DFT results

Formula; Symmetry; Case; experiment; Theory; Volume per atom [Å3/atom]
CoGaMn; P-3m1; spin polarization neglected; -; r2SCAN; 11.2
CsCu3Se4Ti; P2; -; -; r2SCAN; 27.5
Li3N4Ni4Sr3; Immm; -; -; r2SCAN; 16.6
Al4Ba7Ge9; Fmm2; -; -; r2SCAN; 29.1
GdScO3; Pnma; -; volume 12.47 Å³/atom (diffraction); r2SCAN; 12.5
Ba4O5Sr; I4/m; -; -; r2SCAN; 20.5
B4 MgSe; -; -; -; r2SCAN; 26.3
Cu2Er3Ga3; Cmcm; -; -; r2SCAN; 19.3
Co; Fm-3m; -; volume 11.13 Å³/atom (291 K, diffraction); r2SCAN; 10.8
MgMnTiO4; Imma; -; -; r2SCAN; 11.2
AlFe5Mn2; P4/mmm; -; -; r2SCAN; 12.2
CFe3Zn; R-3m; -; -; r2SCAN; 11.3
Bi2O11Te4; P2_1/c; -; volume 15.40 Å³/atom (diffraction); HSE06; 16.0
Co2CuGe2; Pmma; -; -; r2SCAN; 12.6
Cd2PI; I-42d; -; -; r2SCAN; 32.2
ZnGa2SiAs4; I-4; -; -; r2SCAN; 22.1